Computed values

TiWCB (R3m, no. 160) was studied in RPBE, where its density of states within about 0.2 eV of the Fermi level equals 0.386 states/eV per atom and its mean Fermi velocity equals 4.411 10⁵ m/s.
GeSb2O6 (P-31m, no. 162) was studied in LDA (remark: doubtful: it includes the strain energy of another functional's geometry), where its energy of formation equals -1.59 eV/atom.
Within GW (G0W0 from PBE), MgZnSe2 (P-4m2, no. 115) is found to have a calculated smallest direct gap of 2.678 eV.
Gd6Cd22Al (Fm-3m, no. 225) was studied in PBE+U, where its lattice constant a equals 14.05 Å.
Al2TaNbO8 (Cm, no. 8) (biaxially strained by +3.6% in the (001) plane) was studied in PBEsol (remark: doubtful), where its hole mass (harmonic mean over directions) equals 3.276 m_e.
Sc3In2N5 (I4/mmm) (-1% biaxial strain in the (001) plane) was studied in PBE, where its volume equals 12.0 Å³/atom.
Within PBE+D3(BJ), MgZn6Se7 (R3m, no. 160) (biaxially strained by +1.6% in the (0001) plane) is found to have a hole mass (harmonic mean over directions) of 0.299 m_e.
Within HSE06@PBE, InGaBiBr (P63mc, no. 186) (remark: doubtful: the step to a band edge, which was taken from another method's bands, may not hold here) is found to have a calculated band gap of 0.15 eV.
ScAlO3 (C2/m) (+1.6% biaxial strain in the (001) plane) was studied in HSE06, where its calculated smallest direct gap equals 6.375 eV.
Within r²SCAN, Si3Ge3N8 (R3, no. 146) (uniaxial strain ε = +4.5% along [0001]) is found to have a mean electron mass of 0.32 m_e.
SbScSe2Te (R3m, no. 160) was studied in SevenNet-l3i5+D3(BJ) (machine-learned potential), where its energy of formation equals -0.82 eV/atom.
Within PBE+D3(BJ), Ag2Bi3 (P-3m1, no. 164) is found to have a lowest optical phonon at the zone centre (negative if imaginary) of 46.32 cm⁻¹.
Within PBEsol, RuCo (R-3m, no. 166) (under +2.25% shear between [11-20] and [0001]) (remark: not the ground state) is found to have a mean distance to the nearest neighbour of 2.521 Å, a shortest distance from Ru to its first shell of neighbours of 2.521 Å and a longest distance from Ru to its first shell of neighbours of 2.581 Å.
body-centered tetragonal ZnO (external pressure of 3 GPa) was studied in PBEsol, where its lowest optical phonon at the zone centre (negative if imaginary) equals 18.78 cm⁻¹.
Within r²SCAN, PtPd2NiSi4 (Pm, no. 6) (biaxially strained by +2% in the (001) plane) is found to have a density of states within about 0.2 eV of the Fermi level of 0.227 states/eV per atom.
Sc3Ga2AlN6 (Cm, no. 8) (ε_biax = +1.6% in the (100) plane, all other strains zero) was studied in AM05, where its mean electron mass equals 0.31 m_e.
zinc-blende CdS (external pressure of 4 GPa) was studied in PBEsol (remark: doubtful), where its mean electronic relative permittivity equals 6.435 and its long-wavelength refractive index (mean over directions) equals 2.537. In experiments on CdS (hawleyite, F-43m) at ambient pressure, the refractive index is 2.5 (at 589 nm). In experiments on CdS (zincblende, F-43m) at ambient pressure, the electronic permittivity is 5.27.
Within LDA, cubic perovskite CsCdCl3 (ε_biax = +3% in the (001) plane, all other strains zero) is found to have a calculated smallest direct gap of 2.081 eV. In the lab, unstrained CsCdCl3 (P63/mmc) shows an optical gap of 4.75 eV (optical absorption).
B2 CoAl (Pm-3m) was studied in PBE, where its energy of formation equals -0.61 eV/atom. Measurements on it find a formation enthalpy of -108.4 kJ/mol, or -0.5616 eV/atom (B2).
Ir7GeSi (P3m1) was studied in PBE, where its volume equals 15.3 Å³/atom.
BaAlGeH (P3m1, no. 156) (uniaxial strain ε = -1.5% along [0001]) was studied in PBE0@PBE, where its calculated band gap equals 1.64 eV.
Ge3Si5 (P3m1) (-3% biaxial strain in the (0001) plane, other dimensions held) was studied in GW (G0W0 from PBE), where its calculated smallest direct gap equals 1.375 eV.
A two-dimensional (2D) nanosheet of HfSnS2Se2 (εyy = +2%, other strain components zero, y in-plane and ⊥ shortest lattice vector) was studied in r²SCAN, where its energy relative to the unstrained cell equals 2.794 meV/atom and its uniaxial stress, positive in tension equals 1.112 N/m.
Within r²SCAN, pyrochlore Y2Hf2O7 (Fd-3m) (+2% uniaxial strain along [001]) is found to have an energy relative to the unstrained cell of 4.442 meV/atom and a uniaxial stress, positive in tension of 5.648 GPa.
LaRu3Si2 (P6/mmm) (-2.4% biaxial strain in the (0001) plane) was studied in LDA (remark: doubtful), where its density of states within about 0.2 eV of the Fermi level equals 0.951 states/eV per atom.
PbHfN2 (P4/nmm, no. 129) was studied in vdW-DF, where its hole mass (harmonic mean over directions) equals 0.276 m_e.
Within PBEsol, Na2LiAs3S6 (P2/m) (remark: doubtful: it includes the strain energy of another functional's geometry) is found to have an energy of formation of -0.45 eV/atom.
GaLuO3 (R-3, no. 148) was studied in PBEsol, where its energy of formation equals -2.69 eV/atom.
Within GFN1-xTB (tight binding), 2H-WSe2 (biaxially strained by -3% in the (0001) plane) is found to have an energy relative to the unstrained cell of 22.78 meV/atom and a mean in-plane stress, positive in tension of -6.802 GPa.
Within PET-OMAD-S (machine-learned potential), Mg2CdAsCl3 (P4/mmm, no. 123) is found to have an energy of formation of -1.15 eV/atom.
Hf2NiCu (Amm2) (-1% biaxial strain in the (001) plane) was studied in PBEsol, where its volume equals 15.9 Å³/atom.
zinc-blende BeSe (F-43m, no. 216) (uniaxial strain ε = +1% along [110]) was studied in PBEsol, where its energy relative to the unstrained cell equals 0.674 meV/atom and its uniaxial stress, positive in tension equals 1.332 GPa.